Calculated properties

Task: estimate the DFT-HSE06 result for platinum sesquioxide (Cmmm, no. 65).
Answer: calculated band gap 0.0 eV

Task: estimate the DFT-HSE06 result for Ba₃Sr₃PuO₈ (R3̄m, no. 166).
Answer: calculated band gap 3.1 eV

Task: estimate the DFT-HSE06 result for Sr2ZnSe3 (Pnma).
Answer: calculated band gap 2.9 eV

Q: What does DFT-HSE06 give for LiMnCl4 (P-1)?
A: The calculated band gap is 2.4 eV.

Task: estimate the DFT-HSE06 result for CsNiRhBr₆ (P312, no. 149).
Answer: calculated band gap 3.1 eV

Q: What does DFT-HSE06 give for TiW(PO₄)₃ (R3c, no. 161)?
A: The calculated band gap is 1.7 eV.

Q: What does DFT-HSE06 give for LiSc₂TaO₆ (R3, no. 146)?
A: The calculated band gap is 6.0 eV.

Task: estimate the DFT-HSE06 result for CsNaTlSb (R3m).
Answer: calculated band gap 1.1 eV

Task: estimate the DFT-HSE06 result for anhydrous zinc sulfate (I4̄, no. 82).
Answer: calculated band gap 6.7 eV

Q: What does DFT-HSE06 give for AgCrTiS4 (P2)?
A: The calculated band gap is 1.2 eV.

Q: What does DFT-r2SCAN give for Nb6MnCu (I4/mmm)?
A: The calculated band gap is 0.0 eV.

Q: What does DFT-HSE06 give for Ra2ScPuO6 (Fm-3m)?
A: The calculated band gap is 2.8 eV.

Task: estimate the DFT-r2SCAN result for Sr₂Ag₄AlSn₃ (P4̄m2, no. 115).
Answer: calculated band gap 0.0 eV

Q: What does DFT-r2SCAN give for ScMg₂ (P6/mmm, no. 191)?
A: The calculated band gap is 0.0 eV.

Task: estimate the DFT-HSE06 result for Ca₃Te₂Se (P3̄m1, no. 164).
Answer: calculated band gap 2.3 eV

Q: What does DFT-HSE06 give for Ra₂YUO₆ (I4/m, no. 87)?
A: The calculated band gap is 4.0 eV.

Q: What does DFT-HSE06 give for wurtzite-derived Mg₂PN₃?
A: The calculated band gap is 5.1 eV.
Experiment gives it a band gap of 5.0 eV (powder, diffuse reflectance).

Task: estimate the DFT-HSE06 result for Na₂DyYS₄ (P2/m, no. 10) (remark: 4f levels left out).
Answer: calculated band gap 3.2 eV

Q: What does DFT-HSE06 give for Cs₂NaCrBr₆ (P3̄m1, no. 164)?
A: The calculated band gap is 3.1 eV.

Task: estimate the DFT-r2SCAN result for TiRh₂Ir (P4/mmm, no. 123).
Answer: calculated band gap 0.0 eV

Task: estimate the DFT-r2SCAN result for NbFeIrPt (I4̄m2, no. 119).
Answer: calculated band gap 0.0 eV

Task: estimate the DFT-HSE06 result for Ag2PdBr2Cl2 (Cmce).
Answer: calculated band gap 2.0 eV

Q: What does DFT-HSE06 give for C₁₁H₁₂OS₂ (P1̄, no. 2)?
A: The calculated band gap is 3.1 eV.

Q: What does DFT-HSE06 give for Tl2O2BrCl (Pmm2)?
A: The calculated band gap is 1.7 eV.